Computed values

We ran HSEsol on F2K (R-3m) and found that its computed smallest direct gap is 2.672 eV.
We ran mBEEF on IrMoNbRu (Pmmm) and found that its density of states within about 0.2 eV of the Fermi level is 0.944 states/eV per atom and its mean Fermi velocity is 5.446 10⁵ m/s.
We ran HSE06 on Al2As3In3Sb2 (R3m) (+1% uniaxial strain along [1-100]) and found that its volume is 28.9 Å³ per atom.
We ran HSE06 on MoTa4Ti (C2/m) (+1.5% uniaxial strain along [100]) and found that its density of states within about 0.2 eV of the Fermi level is 0.925 states/eV per atom, its energy relative to the unstrained cell is 2.367 meV/atom and its uniaxial stress, positive in tension is 2.921 GPa.
When Na2PS4Sc (P2/m) is calculated with r²SCAN+D3(BJ)-ATM, the computed smallest direct gap is 1.726 eV.
When HfNSc2 (Immm) is calculated with PBEsol, the density is 6.683 g/cm³, the mean distance to the nearest neighbour is 2.200 Å, the lattice constant a is 3.247 Å, the lattice constant b is 4.364 Å, the lattice constant c is 9.903 Å and the mean distance from the Hf site to its 2 nearest neighbours is 2.182 Å.
We ran HSE06+BSE on wolframite-type O4ScTa (P2/c) (+1% uniaxial strain along [100]) and found that its binding energy of the lowest direct exciton is 0.674 eV, its energy of the lowest bright exciton is 5.264 eV and its refractive index at 589 nm with excitons is 2.267.
When AsIn4NPSb (I-4) is calculated with r²SCAN+D4, the volume is 25.0 Å³ per atom.
We ran PBEsol on SrTl (Pm-3m) (remark: doubtful) and found that its volume is 32.6 Å³ per atom. When SrTl (Pm-3m) is measured, the volume is 32.92 Å³/atom (diffraction).
We ran HSE06 on tetrataenite (FeNi) (+1.2% shear strain between [001] and [100]) (remark: doubtful: it relaxed to a cell whose proportions differ from the given one's by over 8%) and found that its density of states within about 0.2 eV of the Fermi level is 0.271 states/eV per atom, its spin polarisation near the Fermi level is -21.04 %, its largest spin moment on one atom is 3.422 μB, its energy relative to the unstrained cell is 0.418 meV/atom and its shear stress is 0.936 GPa. When unstrained Fe0.5Ni0.5 (alloy, Fm-3m) is measured, the ordered moment is 2.54 μB (single crystal, for Fe, 300 K, disordered, neutron scattering).
When BiFeO6PbSr (F-43m) (on the lattice of SrPbFeNbO6) is calculated with vdW-DF, the magnetic moment is 0.43 μB per atom.
When Al5As2BiP2 (R3m) (-1.5% biaxial strain in the (0001) plane) is calculated with r²SCAN, the density of states within about 0.2 eV of the Fermi level is 0.072 states/eV per atom, the energy relative to the unstrained cell is 5.128 meV/atom and the mean in-plane stress, positive in tension is -2.388 GPa.
We ran r²SCAN on AcBaGaO4 (I4mm) (remark: without LO-TO splitting) and found that its highest zone-center phonon is 547 cm⁻¹.
When Cl6PdSr (R-3m) is calculated with PBEsol (remark: doubtful), the electron effective mass is 0.31 electron masses.
We ran r²SCAN on Au3InSb2 (I4/mmm) and found that its density of states within about 0.2 eV of the Fermi level is 0.389 states/eV per atom.
We ran HSE06 on Ga2GeIn (P4/mmm) and found that its bulk modulus is 54 GPa.